Computed values

With a fit to the RPA's screening (on r2SCAN's bands), we obtain for monoclinic CdAg2SiTe2Se2 [C2] an inverse range of the screening of 1.19 Å⁻¹.
Calculations on orthorhombic SnPbCaTe3 [Imm2] (temperature: 300) with DFT-PBEsol yield a lattice thermal conductivity in its best direction at 300 K by the Boltzmann equation in PBEsol of 2.95 W/(m K), a mean lattice thermal conductivity with one isotope of each element at 300 K by the Boltzmann equation in PBEsol of 1.84 W/(m K), a share of the heat-carrying phonons' scattering that is by four-phonon collisions at 300 K by the Boltzmann equation in PBEsol of 17.8 %, a free path beyond which half of the heat is carried at 300 K by the Boltzmann equation in PBEsol of 12.8 nm, a lattice thermal conductivity along a at 300 K by the Boltzmann equation in PBEsol of 1.33 W/(m K) and a lattice thermal conductivity along b at 300 K by the Boltzmann equation in PBEsol of 2.95 W/(m K).
With anisotropic Eliashberg theory in r2SCAN, we obtain for Mg3B4O [R-3m] (spin-orbit: if heavy) a superconducting temperature by anisotropic Eliashberg theory in r2SCAN, with any correction for spin-orbit coupling of 35.8 K.
With DFT-r2SCAN, we obtain for orthorhombic NaP3 [C222_1] a bulk modulus of 22 GPa.
With DFT-HSE06, we obtain for orthorhombic Al2SeO6 [Pnnm] a calculated band gap of 4.82 eV.
With DD-r2SCANH with spin-orbit coupling, we obtain for tetragonal InCsO2 [I-42d] a calculated band gap of 4.68 eV.
With r2SCAN+U, we obtain for tetragonal NpNa4O5 [I4/m] a volume of 12.9 Å³/atom. In the lab, it shows a volume of 13.10 Å³/atom (298 K, diffraction).
With time-dependent r2SCAN, we obtain for MgScCrS4 [Imma] a main peak of electron energy loss by TDDFT of 20.0 eV.
Calculations on orthorhombic WMgHoLiN4 [Pna2_1] with DFT-r2SCAN yield a largest coupling of a longitudinal thickness vibration of 40.0 %, a largest longitudinal piezoelectric strain coefficient of 136.1 pC/N, a largest longitudinal piezoelectric stress coefficient of 2.49 C/m², a largest transverse coefficient e31,f of a clamped film of 3.36 C/m², a largest longitudinal piezoelectric voltage coefficient of 283.0 mV m/N and a largest harvesting figure e31,f²/ε of 52.3 GPa.
With r2SCAN+rVV10, we obtain for monoclinic Zn2CdI6 [Pc] a net magnetic moment of 0.00 μB/atom.
Calculations on tetragonal La3SrSb4Te4 [P4mm] with r2SCAN+rVV10 yield a calculated band gap of 0.00 eV.
Calculations on rhombohedral Nb2TaTi4C2N5 [R-3m] with DFT-r2SCAN yield a density of 7.60 g/cm³, an energy above competing phases of 52 meV/atom, a cohesive energy of 7.07 eV/atom and a states at Fermi level of 0.39 per eV per atom.